hybrid DFT (HSE06) run on BaMgSi (P21/m) finished: computed least direct gap = 0.26 eV
DFT-PBE run on Cs2Mn4S5 (C2/m) finished: energy of formation = -0.89 eV/atom
r2SCAN+U run on orthorhombic perovskite CaVO3 finished: density = 4.28 g/cm³, energy above competing phases = -2 meV/atom; vs observed: density = 4.291 g/cm³ (perovskite type, X-ray cell volume)
r2SCAN+rVV10 run on Pr3CBr5 (P-1) finished: energy of formation = -1.82 eV/atom
r2SCAN+rVV10 run on MnPtO4 (P1) finished: volume = 10.2 Å³/atom
DFT-PBE run on Zr6FeSb (Fm-3m) finished: energy of formation = -0.18 eV/atom
r2SCAN+U+rVV10 run on GaMoI2Br4 (Pmma) finished: net moment = 0.00 μB/atom
DD-r2SCANH with spin-orbit coupling run on InOF (Fddd) finished: excess of the least direct gap over the band gap by DD-r2SCANH = 0.00 eV
PBE+U linear response run on nickel(II) oxide (Fm-3m), transition: Néel finished: Curie-Weiss temperature by linear response = -408 K, magnon bandwidth by linear response = 127 meV, magnon speed by linear response = 44.1 km/s; vs observed: Curie-Weiss temperature = -1310 K, highest magnon energy = 117 meV (roughly, at 78 K, by inelastic neutron scattering, on a crystal with four domains)
DFT-PBE run on BVO (Cm) finished: computed least direct gap = 2.92 eV
DFT (r2SCAN) run on Ra7Rh2O11 (I4/mmm) finished: energy of formation = -2.17 eV/atom
r2SCAN+rVV10 run on Cs2CuFeBr6 (I4/mmm) finished: volume = 28.8 Å³/atom
r2SCANh run on Zn2TcO4 (Imma) finished: computed least direct gap = 2.63 eV, density = 6.27 g/cm³
r2SCAN0 run on CsSiBO4 (Pna21) finished: computed least direct gap = 8.32 eV, density = 4.22 g/cm³, energy above competing phases = 16 meV/atom
r2SCAN+rVV10 run on CsCu2F5 (I41md) finished: energy of formation = -2.13 eV/atom
G₀W₀@r2SCAN run on rutile iron(II) fluoride (P42/mnm), start: r²SCAN finished: band gap by G0W0 from r2SCAN = 4.08 eV, least direct gap within one spin by G0W0 from r2SCAN = 4.32 eV, splitting of the conduction edge between the spins by G0W0 from r2SCAN = 0.00 eV, splitting of the valence edge between the spins by G0W0 from r2SCAN = 0.00 eV